Q: What does OFR2 give for MgAuAg (I4mm) (remark: doubtful: it includes the strain energy of another functional's geometry)?
A: The ΔE_f is -0.32 eV/atom.

Q: What does DFT (LDA) give for SnGe (Amm2) ([100] axis strained uniaxially by -0.5%) (remark: doubtful)?
A: The strain energy per atom is 0.223 meV/atom.

Q: What does DFT-HSE06 give for LuGa2Al2 (I4/mmm) (+2% biaxial strain in the (001) plane)?
A: The theoretical electronic band gap is 0.00 eV.

Task: estimate the MACE-MPA-0 (machine-learned potential) result for SnSi₄Ge₅ (Imm2) (+4.5% shear, axes [100] and [001]).
Answer: strain energy per atom 6.580 meV/atom and shearing stress 2.027 GPa

Task: estimate the DFT-HSE06 result for delafossite CuGaO2 (R-3m).
Answer: theoretical E_g^dir 3.793 eV and reciprocal of the direction-averaged inverse hole effective mass 2.314 m_0
In experiments on CuGaO2 (Pna21), the band gap is 1.47 eV (powder, diffuse reflectance absorption edge).

Task: estimate the HSE06+D3(BJ) result for TiSnTaS₆ (R3).
Answer: electronic density of states near the Fermi level (within about 0.2 eV) 0.147 states/eV per atom

Q: What does GW (G₀W₀@r2SCAN) give for K₂TeBrCl₅ (I4mm) ([100] axis strained uniaxially by -2.4%)?
A: The theoretical electronic band gap is 3.98 eV.

Task: estimate the optB86b-vdW result for Cr₅Rh (P4/mmm) (remark: doubtful).
Answer: electronic density of states near the Fermi level (within about 0.2 eV) 0.936 states/eV per atom, spin polarization near E_F 67.68 % and maximum site-projected spin moment 1.936 μB